Calculations on Se-site Sb (Sb(Se)) (site 4 of 4) in Cd₃SSe₂ (space group P3m1, No. 156) (25% Sb) with DFT-r2SCAN yield a lattice constant a of 4.256 Å, a lattice constant c of 21.73 Å, a mean distance from the doped site to its 4 nearest neighbours of 2.825 Å and a change in volume per atom of 2.397 %.

With HSE06+D3, we obtain for HfZrSe₃Te (space group C2/m, No. 12) a lattice constant a of 13.10 Å, a lattice constant b of 7.615 Å, a lattice constant c of 9.139 Å, a density of 6.415 g/cm³, a mean distance to the nearest neighbour of 2.701 Å and a β of the conventional cell of 133.9 °.

With PET-MAD-S 1.6 (machine-learned potential), we obtain for Al-site Ga (Ga(Al)) (next to 6 Al and 8 Ru) in Ru₃CuAl₄ (space group Pmmm, No. 47) (1 in 16) a substitution energy of 0.85 eV.

Calculations on L12 VPt₃ with MEAM (force field) yield a volume of 14.4 Å³ per atom. In experiments on it, the volume is 14.49 Å³/atom (diffraction).